Calculated properties

compound  space group  system  method  remark  result  lab value
perovskite TaKO3  -  -  hybrid DFT (HSE06)  -  calculated smallest direct gap 4.085 eV  smallest direct gap 4.15 eV (295 K, spectroscopic ellipsometry)
Ti2ZrSr3O9  P4/mmm, #123  -  rigid-ion Morse (force field)  -  volume 12.9 Å³ per atom  -
Pt3Sc  Pm-3m, #221  using the GdPt3 cell parameters  DFT (r2SCAN)  -  density of states within about 0.2 eV of the Fermi level 0.768 states/eV per atom; mean Fermi velocity 3.758 10⁵ m/s  -
BaCaMg4P4  P2/m  on the lattice of BaCaMg4As4  PBE+D3  -  calculated band gap 1.33 eV  -
Sn2Ag3Co3  Pmm2, #25  -2% (100) biaxial strain  PET-OMat-S (machine-learned potential)  -  volume 16.0 Å³ per atom  -
SnGeSi8C10  Pm  -  HSE06@PBE  -  calculated band gap 1.94 eV  -
NiB  Pm-3m, #221  -  PET-OMat-S (machine-learned potential)  -  volume 7.9 Å³ per atom  NiB (Cmcm): volume 8.02 Å³/atom (diffraction)
Ni6GeSi  P4/mmm  +1% uniaxial strain along [001]  DFT (PBE)  -  energy relative to the unstrained cell 0.618 meV/atom; uniaxial stress, positive in tension 1.870 GPa  -
ZrPbCa2O6  Fm-3m, #225  -  DFT (PBEsol)  doubtful  calculated smallest direct gap 2.968 eV  -
Ba3Sc2O5F2  I4/mmm  -  SevenNet-0 (machine-learned potential)  -  volume 16.6 Å³ per atom  -
NiMn5Sb5As4  P4/n, #85  -  DFT (PBE)  -  volume 18.0 Å³ per atom  -
Hf3S3Te2Se  P31m, #157  uniaxial strain ε = -2% along [11-20]  PBE+D3(BJ)  -  energy relative to the unstrained cell 3.082 meV/atom; uniaxial stress, positive in tension -1.947 GPa  -